- CsMgBiBr6 (space group P312, no. 149): r2SCAN atomic volume 41 Å³/atom
- reidite (ZrSiO4) (space group I41/a, no. 88): PET-OMAD-S+D3(BJ) (machine-learned potential) atomic volume 10 Å³/atom; vs measured: volume 10.09 Å³/atom (diffraction)